Calculated properties

PET-OMAD-S (machine-learned potential) run on InSb-I, at 2 GPa (remark: without LO-TO splitting) finished: maximum zone-center phonon frequency (no LO-TO splitting) = 186 cm^-1 [measured: InSb (F-43m) at ambient pressure: highest zone-centre phonon 179.5 cm⁻¹ (300 K, THz-TDS and far-FTIR reflectivity)]
PET-MAD-S 1.6+D3(BJ) (machine-learned potential) run on CdCl2 [R-3m, rhombohedral] (remark: without LO-TO splitting) finished: maximum zone-center phonon frequency (no LO-TO splitting) = 235 cm^-1
MACE-MPA-0 (machine-learned potential) run on AlCoRhTi [P4mm, tetragonal] (remark: without LO-TO splitting) finished: maximum zone-center phonon frequency (no LO-TO splitting) = 352 cm^-1
DFT-PBEsol run on cubic SrCl2, +3% isotropic strain within the (001) plane (remark: without LO-TO splitting) finished: maximum zone-center phonon frequency (no LO-TO splitting) = 188 cm^-1
DFT-r2SCAN run on PtCoNiAl3 [P4mm] (remark: without LO-TO splitting) finished: maximum zone-center phonon frequency (no LO-TO splitting) = 376 cm^-1
PET-MAD-S 1.6 (machine-learned potential) run on AlB2-type HfB2, at 7.5 GPa (remark: without LO-TO splitting) finished: maximum zone-center phonon frequency (no LO-TO splitting) = 822 cm^-1
PET-OMAD-S (machine-learned potential) run on IrLi [P-6m2, hexagonal] (remark: without LO-TO splitting) finished: maximum zone-center phonon frequency (no LO-TO splitting) = 452 cm^-1
DFT-PBEsol run on AlGaNP [Pmm2, orthorhombic] (remark: without LO-TO splitting) finished: maximum zone-center phonon frequency (no LO-TO splitting) = 573 cm^-1